Computed values

When Hg₃SeTe₄Zn₂ in #44 is calculated with Stillinger-Weber (force field), the bulk modulus B is 48 GPa.

We ran RPBE on a sheet of Bi₂In₃Sb₂ScTe₁₂ (remark: doubtful) and found that its ionization potential (IP) is 5.08 eV.

When Al₃NiPtRu in #99 is calculated with SCAN, the DOS near E_F (about ±0.2 eV) is 0.268 states/eV per atom.

When Hf₈O₁₃ in #148 ((10-10) plane strained biaxially by -0.8%) is calculated with DFT-PBE (remark: doubtful), the hole effective mass m_h* harmonically averaged over directions is 0.659 m0.

When 1T-niobium ditelluride in #164 ((0001) plane strained biaxially by +1.5%) is calculated with vdW-DF-C09 (remark: without LO-TO splitting), the highest optical phonon frequency at Γ is 251 cm^-1. As measured, unstrained NbTe2 (monoclinic distorted 1T, C2/m) has a highest zone-centre phonon of 254.1 cm⁻¹ (Raman spectroscopy).

When CNNi₈ in #123 (spin-polarized, FM) is calculated with DFT-PBE, the a-axis length is 3.736 Å, the c-axis lattice parameter is 7.462 Å, the ρ_calc is 7.902 g cm⁻³ and the nearest-neighbor distance averaged over all atoms is 2.014 Å.

We ran hybrid DFT (HSE06) on Sr3HfMn2O9 in P4mm and found that its largest local spin magnetic moment μ_spin is 2.950 μ_B.

When cubic perovskite AlBiO3 in Pm-3m (at 2.5 GPa) is calculated with PBEsol+D3, the atomic volume is 10.5 A^3/atom.

When MoNi in #123 is calculated with DFT-PBE, the stiffness matrix element C13 is 192.6 GPa, the stiffness matrix element C33 is 298.8 GPa, the stiffness matrix element C44 is 141.5 GPa, the Drude plasma energy ħω_p averaged over directions is 6.768 eV, the in-plane Drude plasma frequency is 7.223 eV and the intraband plasma energy for polarisation parallel to the c axis is 5.751 eV.

When mu-phase Fe₆Ta₇ ((0001) plane strained biaxially by +1.6%) is calculated with DFT (r2SCAN), the magnetization M is 0.76 μ_B/atom.

When Ge₃N₈Sn₃ in #174 is calculated with SevenNet-l3i5 (machine-learned potential), the stiffness matrix element C44 is 43.86 GPa, the isotropic Poisson ratio (VRH) is 0.304, the estimated Vickers hardness (empirical correlation) is 7.786 GPa, the polycrystalline longitudinal elastic wave velocity v_l is 5.780 km/s, the transverse elastic wave velocity in the polycrystal is 3.070 km/s and the Debye temperature from elastic constants is 415.3 K.

When Ga₃In₃N₄Sb₂ in #8 ((100) plane strained biaxially by +1.5%) is calculated with MACE-MPA-0 (machine-learned potential), the E_strain is 2.258 meV/atom and the average in-plane stress (σ_xx + σ_yy)/2 (tensile > 0) is 1.261 GPa.

When As₃SbSn₆ in #166 is calculated with DFT-PBEsol, the ρ_calc is 5.644 g cm⁻³, the nearest-neighbor distance averaged over all atoms is 2.909 Å, the a-axis length is 9.728 Å, the c-axis lattice parameter is 11.40 Å and the average Sb-site bond length (6 nearest neighbors) is 3.063 Å.

When alpha-O₅SV (spin-polarized, FM) is calculated with DFT-PBEsol, the a-axis length is 6.260 Å, the c-axis lattice parameter is 4.082 Å, the ρ_calc is 3.384 g cm⁻³ and the nearest-neighbor distance averaged over all atoms is 1.517 Å. In the lab, O5SV (α, P4/n) shows a = 6.261, c = 4.101 Å (powder) and a density of 3.36 g/cm³ (powder, X-ray density).

When Si₄TaTi in #38 ((001) plane strained biaxially by +1.5%) is calculated with DFT (r2SCAN), the DOS near E_F (about ±0.2 eV) is 0.393 states/eV per atom.

We ran DFT (LDA) on PbCaZr2O6 in P4/mmm and found that its E_form is -3.07 eV/atom.

We ran DFT-PBEsol on H₄Na₂Pd in #139 and found that its ρ_calc is 2.879 g cm⁻³, its nearest-neighbor distance averaged over all atoms is 1.884 Å, its a-axis length is 5.256 Å, its c-axis lattice parameter is 6.532 Å and its average Na-site bond length (8 nearest neighbors) is 2.483 Å.

When platinum silicide in #194 is calculated with DFT-PBE, the DOS near E_F (about ±0.2 eV) is 0.372 states/eV per atom, the mean Fermi speed is 8.535 10⁵ m/s, the G_Hill is 54.11 GPa, the Young's modulus (Voigt–Reuss–Hill average) is 147.6 GPa, the relative total energy (Pnma phase taken as zero) is 93.44 meV/atom and the isotropic Poisson ratio (VRH) is 0.364.

When TaNbO4 in Cmmm is calculated with DFT (r2SCAN) (remark: doubtful: it includes the strain energy of another functional's geometry), the E_form is -2.74 eV/atom.

We ran rev-vdW-DF2 on CoMoS₂Se₂ in #8 and found that its ρ_calc is 5.748 g cm⁻³, its nearest-neighbor distance averaged over all atoms is 2.337 Å, its a-axis length is 12.09 Å, its lattice parameter b is 3.143 Å, its c-axis lattice parameter is 5.800 Å and its β (conventional cell) is 98.87 deg.

When Si₇Sn in #6 (-1.5% (001) biaxial strain, out-of-plane dimension fixed) is calculated with HSE06@PBE, the calculated min. direct gap is 0.745 eV.

When sphalerite-type cadmium selenide is calculated with AM05, the isotropic Poisson ratio (VRH) is 0.353, the polycrystalline longitudinal elastic wave velocity v_l is 3.555 km/s, the transverse elastic wave velocity in the polycrystal is 1.696 km/s and the Debye temperature from elastic constants is 185.7 K. As measured, CdSe (P63mc) has a Poisson's ratio of 0.37, a longitudinal speed of sound of 3.63 km/s and a Debye temperature of 180 K. As measured, CdSe (hexagonal, class 6mm, P63mc) has a transverse speed of sound of 1540 m/s (piezoelectrically stiffened shear mode v4D).

We ran MACE-MPA-0 (machine-learned potential) on boron nitride in #216 ((001) plane strained biaxially by +1%) and found that its atomic volume is 6.1 A^3/atom. Experimentally, unstrained BN (F-43m) has a volume of 5.91 Å³/atom (diffraction).

When Ni₂PdPtSi₄ in #6 is calculated with DFT-PBEsol, the E_form is -0.64 eV/atom.

We ran DFT-PBEsol on KLaO₆Zr₂ in #38 and found that its a-axis length is 8.288 Å, its lattice parameter b is 5.778 Å, its c-axis lattice parameter is 5.818 Å, its ρ_calc is 5.441 g cm⁻³ and its nearest-neighbor distance averaged over all atoms is 2.177 Å.

We ran PBE+D3(BJ) on Mo₄S₆SeTe in #6 (+0.75% shear deformation between [010] and [001]) and found that its nearest-neighbor distance averaged over all atoms is 2.438 Å, its shortest bond length from Se to its first coordination sphere is 2.521 Å and its distance from selenium to the furthest atom in its first coordination sphere is 2.523 Å.

We ran GFN1-xTB (tight binding) on Se₈TaTi₃ in #164 ((0001) plane strained biaxially by +1.2%) (remark: doubtful: it relaxed to a cell whose proportions differ from the given one's by over 8%) and found that its atomic volume is 19.4 A^3/atom.

When YSc2Ga2N5 in Imm2 (-0.8% uniaxial strain along [001]) is calculated with DFT (r2SCAN), the hole effective mass m_h* harmonically averaged over directions is 0.437 m0, the E_strain is 0.734 meV/atom and the uniaxial stress (tension positive) is -2.652 GPa.

We ran PBE+D3(BJ) on MoS₄W in #187 (+2% (0001) biaxial strain, out-of-plane dimension fixed) and found that its lowest zone-center optical phonon frequency (negative if imaginary) is 30.60 cm^-1, its ε_∞ (isotropic average) is 12.33 and its static refractive index n(0) averaged over directions is 3.512.

When C₄MoTa₃ in #221 is calculated with DFT-PBE, the ρ_calc is 12.91 g cm⁻³, the nearest-neighbor distance averaged over all atoms is 2.227 Å, the a-axis length is 4.453 Å and the average Mo-site bond length (6 nearest neighbors) is 2.227 Å.

We ran AM05 on AgMo in #123 ((001) plane strained biaxially by -1.2%) (remark: doubtful) and found that its E_strain is 5.561 meV/atom.

We ran B3LYP on orthorhombic germanium monosulfide in #62 and found that its calculated energy band gap is 2.28 eV. In experiments on GeS (Pnma), the band gap is 1.65 eV.